DFT results

1. In₂SSeTe, neutral Se_Te in a sheet, calculated in a cell of 35 atoms: HISS calculated largest Eg near the Fermi energy 0.329 eV, calculated E_gap (HOMO-LUMO) 0.329 eV
2. A15 Nb3Ge [Pm-3n], Y substituting for Nb, 1 in 24: PET-OMAD-S (machine-learned potential) substitutional energy 1.01 eV
3. Mn4LiCo7Si4 [Amm2], middle pair: HSEsol average DOS within approximately ±0.4 eV of the Fermi level 0.219 states/eV per atom, spin polarization around the Fermi energy 29.12 %, net μ_spin per cell 43.94 μB, maximum local spin moment 3.680 μB
4. Ta₃TeI₇ [P6₃mc, No. 186]: r²SCAN+D3(BJ) V/N 32.2 Å³ per atom
5. K2UF6 [P-62m]: HSE06 (remark: doubtful) calculated largest Eg near the Fermi energy 3.535 eV
6. BiInPt₅ [P4/mmm, No. 123], Sb_Bi, substitution level 1/4: r²SCAN+SOC substitutional energy -1.05 eV
7. Ba2In2O5 [P4/mmm]: HSE06 calculated largest Eg near the Fermi energy 1.449 eV, calculated E_gap (HOMO-LUMO) 1.449 eV; vs measured: Ba2In2O5 (Ima2): optical gap = 2.94 eV (at an unstated temperature, by diffuse reflectance spectroscopy, on a polycrystal)
8. Al₄CoRu₃ [I4/mmm, No. 139], (100) face, film thickness 10.4 Å: PBEsol average DOS within approximately ±0.2 eV of the Fermi level 0.919 states/eV per atom